Computed values

GeSi2 in Pm, B substituting for Si (site 4 of 8), 1 in 16 | r2SCAN meta-GGA | calculated largest energy gap near the Fermi level 0.563 eV | calculated electronic gap between occupied and empty levels 0.000 eV
Bi$_{2}$O$_{2}$Sr$_{2}$Te$_{3}$ in C2/m, no. 12, V$_{Te}$ (q = 0) (4-fold site), 27-atom supercell | HSE06 hybrid DFT | calculated largest energy gap near the Fermi level 1.036 eV | calculated electronic gap between occupied and empty levels 1.036 eV
Ba$_{2}$Se$_{3}$ in Cmc2$_{1}$, no. 36, V$_{Ba}$ (q = 0), 30-atom supercell | r2SCAN meta-GGA | calculated largest energy gap near the Fermi level 1.334 eV | calculated electronic gap between occupied and empty levels 1.334 eV
CsSiTe$_{3}$ in Cc, no. 9 | GGA-PBEsol | calculated largest energy gap near the Fermi level 1.082 eV | calculated electronic gap between occupied and empty levels 1.082 eV
Al$_{4}$As$_{2}$Ga$_{3}$Sb$_{5}$ in P1, no. 1 | r2SCAN meta-GGA | calculated largest energy gap near the Fermi level 0.895 eV | calculated electronic gap between occupied and empty levels 0.895 eV
Cd2HgZn3Se6 in Cm, Cl substituting for Se (next to 1 Cd, 2 Hg and 1 Zn), 1 in 18 | r2SCAN meta-GGA | calculated largest energy gap near the Fermi level 1.014 eV | calculated electronic gap between occupied and empty levels 0.000 eV
AgAt in F$\bar{4}$3m, no. 216, V$_{Ag}$ (q = 0), 32-atom supercell | DFT-LDA | calculated largest energy gap near the Fermi level 0.474 eV | calculated electronic gap between occupied and empty levels 0.000 eV
Sn2GeSi in I-42d, neutral Si-on-Ge antisite, 32-atom cell | HSE06 hybrid DFT | calculated largest energy gap near the Fermi level 0.647 eV | calculated electronic gap between occupied and empty levels 0.647 eV
IrK$_{4}$O$_{4}$ in C2/m, no. 12 | GGA-PBEsol | calculated largest energy gap near the Fermi level 0.288 eV | calculated electronic gap between occupied and empty levels 0.288 eV
chalcopyrite AgInTe$_{2}$ | HSE06 hybrid DFT | calculated largest energy gap near the Fermi level 1.052 eV | calculated electronic gap between occupied and empty levels 1.052 eV [experimental value: band gap 0.96 eV (chalcopyrite)]
Hf$_{5}$K$_{4}$O$_{12}$ in P$\bar{3}$m1, no. 164, V$_{K}$ (q = 0) (site 2 of 2), 42-atom supercell | GGA-PBEsol (remark: doubtful: the moment doesn't fit the electron count, so bands are partly filled on this k-mesh) | calculated largest energy gap near the Fermi level 3.155 eV | calculated electronic gap between occupied and empty levels 0.000 eV
RbCu2VS4 in Ama2, Te substituting for S (next to 2 Cu and 1 V), 1 in 16 | HLE17 | calculated largest energy gap near the Fermi level 1.171 eV | calculated electronic gap between occupied and empty levels 1.171 eV [experimental value: undoped RbCu2VS4 (Ama2): band gap 1.45 eV (optical measurement)]
β-O$_{7}$Si$_{2}$Y$_{2}$, Cr$_{Si}$, x_Cr = 10% | TASK (remark: doubtful) | calculated largest energy gap near the Fermi level 1.963 eV
AlO$_{3}$Y in Pnma, no. 62, C$_{O}$ (5-fold site), 1 out of 24 | HSE06 hybrid DFT | calculated largest energy gap near the Fermi level 2.907 eV | calculated electronic gap between occupied and empty levels 2.434 eV | total spin magnetic moment of the cell 2 μB | maximum atom-resolved spin moment 1.055 μB
ordered Mg$_{0.25}$Cd$_{0.5}$Hg$_{0.25}$Te in Pm, no. 6, V$_{Te}$ (q = 0) (next to 1 Cd, 1 Hg and 2 Mg), 32-atom supercell | HSE06 hybrid DFT | calculated largest energy gap near the Fermi level 1.634 eV | calculated electronic gap between occupied and empty levels 1.634 eV
F$_{6}$LiV in C2/m, no. 12, He$_{i}$ (q = 0), 32-atom supercell | r2SCAN meta-GGA | calculated largest energy gap near the Fermi level 3.434 eV | calculated electronic gap between occupied and empty levels 3.434 eV
cubic Hf$_{3}$N$_{4}$ in I$\bar{4}$3d, no. 220, Pd$_{Hf}$, 1 out of 12 | HSE06 hybrid DFT | calculated largest energy gap near the Fermi level 0.540 eV | calculated electronic gap between occupied and empty levels 0.000 eV [experimental value: undoped Hf3N4 (I-43d): band gap 2.05 eV (soft X-ray absorption and emission spectroscopy)]
BiSiTe$_{3}$, Si$_{Bi}$ (q = 0) in a sheet, 30-atom supercell | HISS | calculated largest energy gap near the Fermi level 0.939 eV | maximum atom-resolved spin moment 0.178 μB
MoO$_{6}$TeZn in P2$_{1}$2$_{1}$2, no. 18, vanadium atom occupying a molybdenum lattice site, 1 out of 4 | HISS | calculated largest energy gap near the Fermi level 2.778 eV | calculated electronic gap between occupied and empty levels 1.507 eV | total spin magnetic moment of the cell 1 μB | maximum atom-resolved spin moment 0.249 μB
O$_{4}$Y$_{2}$Zn in C2/m, no. 12 | DD-RSH-CAM | calculated largest energy gap near the Fermi level 6.128 eV | calculated electronic gap between occupied and empty levels 6.128 eV
ReSeTe, V$_{Se}$ (q = 0) (site 1 of 2) in a sheet, 36-atom supercell | r2SCAN meta-GGA | calculated largest energy gap near the Fermi level 0.493 eV | calculated electronic gap between occupied and empty levels 0.493 eV
VIn2AlO6 in R3, Co substituting for V, 1 in 4 | EV93 (remark: doubtful) | calculated largest energy gap near the Fermi level 0.659 eV | calculated electronic gap between occupied and empty levels 0.000 eV
Al$_{2}$Ga$_{5}$Sb$_{7}$ in R3m, no. 160, Al$_{Sb}$ (q = 0) (site 6 of 7), 42-atom supercell | HSE06 hybrid DFT | calculated largest energy gap near the Fermi level 0.453 eV | calculated electronic gap between occupied and empty levels 0.000 eV
Li$_{2}$N$_{2}$Ti in P$\bar{3}$m1, no. 164 | TPSSh | calculated largest energy gap near the Fermi level 1.595 eV | calculated electronic gap between occupied and empty levels 1.595 eV
CaLu$_{2}$Po$_{4}$ in P2/m, no. 10, V$_{Po}$ (q = 0) (5-fold site), 28-atom supercell | DD-r2SCANH | calculated largest energy gap near the Fermi level 0.928 eV | calculated electronic gap between occupied and empty levels 0.928 eV
Ba$_{3}$Nb$_{2}$O$_{9}$Sr in P$\bar{3}$m1, no. 164, Se$_{Nb}$, 1 out of 4 | r2SCAN+rVV10 | calculated largest energy gap near the Fermi level 1.860 eV | calculated electronic gap between occupied and empty levels 0.552 eV
ScAl2CNO in R-3m | HSE06 hybrid DFT | calculated largest energy gap near the Fermi level 1.111 eV | calculated electronic gap between occupied and empty levels 1.111 eV
MgO$_{2}$V in I4$_{1}$/amd, no. 141, Zr$_{V}$, 1 out of 8 | LC-ωPBE (remark: doubtful: the cell isn't fully relaxed) | calculated largest energy gap near the Fermi level 6.543 eV | calculated electronic gap between occupied and empty levels 6.543 eV | total spin magnetic moment of the cell 1 μB | maximum atom-resolved spin moment 2.405 μB
FLaO$_{4}$Te in C2/m, no. 12 | r2SCAN meta-GGA | calculated largest energy gap near the Fermi level 3.767 eV | calculated electronic gap between occupied and empty levels 3.767 eV
ordered Ga$_{0.25}$Al$_{1.75}$NP in Cm, no. 8, V$_{P}$ (q = 0) (site 4 of 4), 48-atom supercell | HSE06 hybrid DFT | calculated largest energy gap near the Fermi level 0.211 eV | calculated electronic gap between occupied and empty levels 0.211 eV | total spin magnetic moment of the cell 1 μB | maximum atom-resolved spin moment 0.137 μB
GeRb$_{2}$Zn in Cmcm, no. 63, V$_{Ge}$ (q = 0), 32-atom supercell | PBE0 (remark: doubtful: a hybrid seldom loses a moment, so this one has probably kept a false state from its start) | calculated largest energy gap near the Fermi level 1.171 eV | calculated electronic gap between occupied and empty levels 1.171 eV | total spin magnetic moment of the cell 0.000 μB | maximum atom-resolved spin moment 0.000 μB
BaBr$_{2}$H in P2/m, no. 10, V$_{Br}$ (q = 0) (14-fold site), 32-atom supercell | DFT-LDA | calculated largest energy gap near the Fermi level 3.570 eV | calculated electronic gap between occupied and empty levels 0.361 eV